Mg3ZnO4 (Cmmm), +1.2% biaxial strain in the (001) plane | HSE06+D3(BJ)-ATM | calculated band gap: 5.07 eV
B2 nickel monoaluminide (Pm-3m), +4.5% shear strain between [110] and [001] | r²SCAN | calculated band gap: 0.00 eV; vs lab value: unstrained NiAl (CsCl structure, Pm-3m): band gap = 0 eV (metallic, no gap)
Al3RhNi2 (P4/mmm) | PBE | calculated band gap: 0.00 eV
NbTi5N6 (P-3m1) | r²SCAN | calculated band gap: 0.00 eV
WS2 (tungsten disulfide) (P6_3/mmc), +3% biaxial strain in the (0001) plane | GW (G0W0 from PBE) | calculated band gap: 1.11 eV; vs lab value: unstrained WS2 (2H, P63/mmc): band gap = 1.35 eV (bulk)
NbBiPb2O6 (Amm2) | HSE06@PBE | calculated band gap: 2.62 eV
NbTaSc2O8 (P2), -1.5% uniaxial strain along [001] | PBEsol | calculated band gap: 3.75 eV
MgGeN2 (magnesium germanium nitride) (P3m1) | PBE (remark: doubtful: the gap is so narrow that the bands may be crossed or inverted) | calculated band gap: 0.09 eV; vs lab value: MgGeN2 (Pna21): band gap = 4.28 eV (film, optical transmittance)
SnGe3S2Se2 (Pm), -0.8% biaxial strain in the (001) plane | HSE06@PBE | calculated band gap: 1.10 eV
MoWSe4, nanosheet, +0.5% biaxial strain in its plane | HSE06 | calculated band gap: 2.05 eV
alpha-germanium selenide (Pnma), -4.5% uniaxial strain along [001] | PBE0@PBE | calculated band gap: 1.54 eV; vs lab value: unstrained GeSe (Pnma): band gap = 1.0 eV (single crystal, optical absorption)
Ir3Ge7-type molybdenum antimonide | PBEsol | calculated band gap: 0.00 eV